α-BiLi | PBEsol | atomic volume: 23.1 Å³ per atom
bcc Nb | MACE-MPA-0 (machine-learned potential) | atomic volume: 18.2 Å³ per atom; vs measured: volume = 17.98 Å³/atom (diffraction)
Ti2MoAl (Fm-3m), (110) surface, 6.7 Å film | PBE | workfunction: 4.47 eV
wurtzite ZnO (P6₃mc), magnesium-on-zinc substitution, with 5.56% magnesium | PBE | computed largest energy gap near the Fermi level: 0.847 eV | computed HOMO-LUMO gap: 0.847 eV; vs measured: undoped ZnO (P63mc): band gap = 3.2 eV (bulk)
Ti4InC2Sb (P-6m2), (11-20) surface, 6.4 Å film | PBE | mean density of states in a window of roughly ±0.2 eV centred on EF: 0.624 states/eV per atom
hexagonal Ge (P6₃/mmc) | PET-OMAD-S (machine-learned potential) | atomic volume: 18.4 Å³ per atom; vs measured: Ge (Fd-3m): volume = 22.63 Å³/atom (diffraction)
monoclinic WTaSi₄ (C2/m), neutral tungsten-site vacancy, calculated in a cell of 36 atoms | r2SCAN | mean density of states in a window of roughly ±0.4 eV centred on EF: 0.282 states/eV per atom
trigonal Ti₃Ga₂Be (P3̄m1) | r2SCAN | D_calc: 5.498 g cm⁻³ | nearest-neighbor distance averaged over all atoms: 2.638 Å | lattice constant a: 4.359 Å | c-axis length: 5.359 Å | average distance from Be to its 8 nearest neighbors: 2.669 Å | average distance from Ga to its 8 nearest neighbors: 2.675 Å
α-GeTe (R3m), (11-20) surface, 6.2 Å film | revPBE+SOC | E_vac − E_VBM: 4.59 eV
2H-MoTe₂, 2D slab, 3-layer | rev-vdW-DF2 | electron affinity χ: 4.15 eV; vs measured: MoTe2 (P63/mmc): electron affinity = 4.14 eV (film, 5.6 nm, UPS valence edge combined with the Tauc gap)
BN, Ge substituting for N in a sheet, 1 in 16 | PBEsol+D3(BJ) | cell spin magnetic moment: 1 μB | largest on-site spin moment: 0.191 μB
CaC2 (I4/mmm) | PET-OMat-S (machine-learned potential) | atomic volume: 16.1 Å³ per atom; vs measured: CaC2 (P-1): volume = 16.32 Å³/atom (diffraction)
orthorhombic ordered Ge₀.₂₅Si₀.₇₅(010) surface (Pmc2₁), film thickness: 20.1 Å, termination: H | SCAN | electron affinity χ: 3.72 eV
In4PAs3 (R3m) | r2SCAN | lattice constant a: 4.284 Å | c-axis length: 41.95 Å
CaSrO4 (I422), (100) surface, 4.9 Å film | PBE | E_vac − E_VBM: 4.02 eV
TiVSi4 (Amm2), (010) surface, 7.0 Å film | BLYP (remark: doubtful: it includes the strain energy of another functional's geometry) | surface energy σ: 1.20 J m⁻²